{"compound": "CdSe", "space_group": "P6_3/mmc, no. 194", "observed": "CdSe (P63mc): volume = 28.05 Å³/atom (diffraction)", "method": "r2SCAN+rVV10", "V/N [Å³ per atom]": 27}